Calculations on Sr2CuO2Br2 (I4/mmm) with PBE+D3(BJ) yield a unit cell dimension a of 3.999 Å, a c-axis lattice parameter of 17.05 Å, a density ρ of 5.245 g/cm3, an average nearest-neighbor distance of 2.480 Å, a shortest Sr–neighbor distance in the first coordination shell of 2.613 Å and a maximum first-shell Sr–neighbour separation r_max of 2.613 Å. In the lab, it shows a = 3.991, c = 17.136 Å (single crystal, single-crystal X-ray diffraction).

Calculations on SnO2 (Fd-3m) with MACE-MPA-0+D3(BJ) (machine-learned potential) yield a G_Hill of 10.51 GPa, a Hill Young's modulus E_H of 29.90 GPa, an elastic constant C11 of 71.00 GPa, an elastic constant C12 of 61.83 GPa and an elastic constant C44 of 18.12 GPa. When SnO2 (P42/mnm) is measured, the shear modulus is 98 GPa (polycrystal, ultrasonic) and the Young's modulus is 263 GPa (298 K).

With r²SCAN, we obtain for trigonal ZrNb2N3 (P-3m1, #164) a mean atomic volume of 11.1 Å³/atom.

With rVV10, we obtain for trigonal TaMoSTe3 (P3m1, #156) an E_form of -0.32 eV atom⁻¹.

With PET-OMAD-S (machine-learned potential), we obtain for K2TaAsO6 (Fm-3m) (remark: without LO-TO splitting) a highest optical phonon frequency at Γ of 839 cm⁻¹.

With GGA-PBEsol, we obtain for zinc-blende ZnS (F-43m, #216) a mean atomic volume of 19.1 Å³/atom. In the lab, it shows a volume of 20.51 Å³/atom (diffraction).

Calculations on Mg2Cd3Te5 (R3m) (+2% uniaxial strain along [0001]) with r²SCAN yield a hole effective mass (harmonic mean over directions) of 0.320 mₑ, a ΔE vs. the undeformed cell of 2.022 meV per atom and a σ (uniaxial, tension positive) of 1.008 GPa.

Calculations on trigonal MnVAsP (P3m1, #156) (at 6 gigapascals) with GGA-PBEsol yield a net magnetization of 0.34 μ_B/atom.

With r²SCAN+rVV10, we obtain for hexagonal RbO (P-62m, #189) a calculated E_gap of 2.45 eV.

Calculations on rhombohedral Sc3AlO6 (R3, #146) with GGA-PBE yield a density ρ of 3.881 g/cm3, an average nearest-neighbor distance of 1.991 Å, a unit cell dimension a of 5.231 Å, a c-axis lattice parameter of 13.97 Å and a mean distance d_avg of the 6 nearest atoms from the Sc site of 2.137 Å.

Calculations on perovskite-type RbNbO3 (Amm2) (-2.4% uniaxial strain along [001]) with GGA-PBEsol yield a lowest q = 0 optical phonon frequency ν_opt (minus sign if imaginary) of -146.6 cm⁻¹, a direction-averaged optical dielectric constant of 5.688 and a mean long-wavelength refractive index of 2.385.

Calculations on tetragonal CdHgSe2 (P-4m2, #115) with GGA-PBE yield an elastic constant C44 of 21.12 GPa, a Hill-averaged Poisson ratio of 0.353, a polycrystalline longitudinal elastic wave velocity v_l of 3.124 km s⁻¹, a transverse wave speed c_T in a polycrystalline solid of 1.488 km s⁻¹ and a Debye temperature derived from elastic moduli of 160.0 K.

Calculations on tetragonal YSc2InN4 (P4/mmm, #123) with SevenNet-0 (machine-learned potential) yield a lowest q = 0 optical phonon frequency ν_opt (minus sign if imaginary) of 123.5 cm⁻¹.

With r²SCAN, we obtain for cubic YCd3 (Fm-3m, #225) (at 3 gigapascals) a density of states within about 0.2 eV of the Fermi energy of 0.290 states/eV per atom and a Fermi velocity averaged over the Fermi surface of 9.191 10⁵ m/s.

With r²SCAN+D3(BJ), we obtain for orthorhombic Ga3PAsSb (Imm2, #44) a transverse wave speed c_T in a polycrystalline solid of 2.736 km s⁻¹ and a Debye temperature derived from elastic moduli of 316.8 K.

With GGA-PBEsol, we obtain for monoclinic TiWO5 (Pm, #6) (-1.2% axial strain in the [001] direction) a ΔE vs. the undeformed cell of 1.070 meV per atom and a σ (uniaxial, tension positive) of -2.137 GPa.

Calculations on a 2D form of zinc dichloride (biaxial strain ε_∥ = -1%) with GGA-PBE yield a ΔE vs. the undeformed cell of 1.673 meV per atom and an average in-plane stress (tensile positive) of -0.584 N/m.

With SevenNet-0 (machine-learned potential), we obtain for tetragonal Ti2V2Mn2FeCo (P4mm, #99) (+1% axial strain in the [001] direction) a mean atomic volume of 12.4 Å³/atom.

With GGA-PBEsol, we obtain for monoclinic Ti4PtNi3Si4 (Pm, #6) (-1.2% equibiaxial strain in (001)) (remark: doubtful: the average over energy may be far from the value at the Fermi level itself, and can even change the other way) a density of states within about 0.4 eV of the Fermi energy of 0.492 states/eV per atom.

Calculations on hexagonal Ge4AlInN2 (P-6m2, #187) with GGA-PBEsol yield an E_form of 0.22 eV atom⁻¹.

Calculations on trigonal CdZn2Te3 (P3m1, #156) with GGA-PBE yield a mean atomic volume of 31.5 Å³/atom.

Calculations on rhombohedral KLiTa2O6 (R3, #146) with mBJ yield a calculated E_gap of 3.96 eV.

With MEAM (force field), we obtain for tetragonal MnFeNi6 (P4/mmm, #123) a G_Hill of 78.84 GPa, a Hill Young's modulus E_H of 206.6 GPa, an elastic constant C11 of 293.3 GPa, an elastic constant C12 of 100.8 GPa, an elastic constant C13 of 147.9 GPa and an elastic constant C33 of 252.1 GPa.

With PBE+D3(BJ), we obtain for Sb2Se3 (Pnma) (+1.5% uniaxial strain along [010], other dimensions held) a hole effective mass (harmonic mean over directions) of 0.413 mₑ, a ΔE vs. the undeformed cell of 1.402 meV per atom and a σ (uniaxial, tension positive) of 1.176 GPa.